## ZrTa4C5 in C2/m, -1.2% biaxial strain in the (001) plane
GGA-PBE results
lattice parameter a: 10.47 Å
cell parameter along the b axis: 3.156 Å
lattice parameter c: 7.862 Å
mass per unit volume: 12.82 g/cm³
average nearest-neighbor distance: 2.226 Å
shortest bond length from Zr to its first coordination sphere: 2.285 Å

## ZrMoN2 in P-3m1
PET-OMat-S (machine-learned potential) results
remark: without LO-TO splitting
highest-frequency Γ mode without LO–TO splitting: 529 cm^-1

## InAlO3 in R3c, +1% biaxial strain in the (11-20) plane
HSE06@PBE results
calculated energy gap: 3.97 eV

## Mo6CoSe8 Chevrel phase
GGA-PBE results
V/N: 20.0 Å3/atom

## NiMnO3 in R3
GGA-PBEsol results
remark: doubtful
average electron effective mass: 3.50 m0

## Sr2RuSnO6 in P4/mcc
LDA results
net magnetic moment μ: 0.08 μ_B/atom

## Sr3PCl3 in Pm-3m
GGA-PBEsol results
average electron effective mass: 0.41 m0

## Sn3ZnO4 in Pmm2, (001)-plane biaxial strain: +2%
PBE+D3 results
elastic strain energy: 6.341 meV/atom
mean biaxial stress (tension positive): 2.732 GPa

## AgBP2S6, sheet, +0.75% biaxial strain in its plane
GGA-PBE results
remark: without LO-TO splitting
highest-frequency Γ mode without LO–TO splitting: 656 cm^-1

## MoReS2Te2 in Imm2, +2% biaxial strain in the (010) plane
GGA-PBEsol results
V/N: 21.8 Å3/atom

## Cs2FCl in R-3m
vdW-DF-cx results
remark: doubtful
hole eff. mass (directional harmonic avg.): 2.474 m0

## ZnCdAl in P4mm, -1% axial strain in the [110] direction
PBE+D3(BJ) results
V/N: 18.2 Å3/atom

## CuPt-ordered GaAs0.5Sb0.5 in R3m
r²SCAN results
remark: doubtful: it includes the strain energy of another functional's geometry
ΔE_f: -0.30 eV per atom

## ordered Mg0.125Zn0.875O in Pm, -1.5% axial strain in the [001] direction
GGA-PBE results
average electron effective mass: 0.18 m0

## HfSnO4 in Cmmm, +4.5% shear strain between [010] and [001]
PET-OMat-S (machine-learned potential) results
remark: without LO-TO splitting
highest-frequency Γ mode without LO–TO splitting: 737 cm^-1

## ZrPdSi2 in P4/mmm, lattice fixed to that of ZrNiSi2
LDA results
density of states N(E) averaged over approximately E_F ± 0.2 eV: 0.410 states/eV per atom
mean carrier speed at the Fermi energy: 5.549 10⁵ m/s

## Th2GaH4 in I4/mcm
MACE-MPA-0 (machine-learned potential) results
ΔE_f: -0.58 eV per atom

## cuprite dicopper oxide, at 3 gigapascals
GGA-PBEsol results
T_m: 1051 K
observed: Cu2O (cuprite, Pn-3m) at ambient pressure: melting point 1235 °C

## Al3PAs2 in Imm2, +1% uniaxial strain along [010]
GGA-PBEsol results
static k value: 11.2

## bismuth trioxide in P4_2/mcm
LDA results
V/N: 16.5 Å3/atom
observed: Bi2O3 (P-421c): volume 16.91 Å³/atom (diffraction)

## SnGeO4 in Pmn21, -1% biaxial strain in the (010) plane
vdW-DF-cx results
average electron effective mass: 0.20 m0

## Pb5S4Se in C2/m
GGA-PBE results
V/N: 27.6 Å3/atom

## TaNb3CN3 in Pmm2, +0.5% uniaxial strain along [001]
GGA-PBEsol results
density of states N(E) averaged over approximately E_F ± 0.2 eV: 0.374 states/eV per atom
elastic strain energy: 0.375 meV/atom
axial stress under uniaxial loading (tensile positive): 2.306 GPa

## MgCdGa4O8 in F-43m
GFN1-xTB (tight binding) results
longitudinal acoustic velocity (polycrystalline average): 4.899 km s⁻¹
shear sound speed (polycrystalline): 2.361 km s⁻¹
elastic-constant Debye temperature T_D: 349.2 K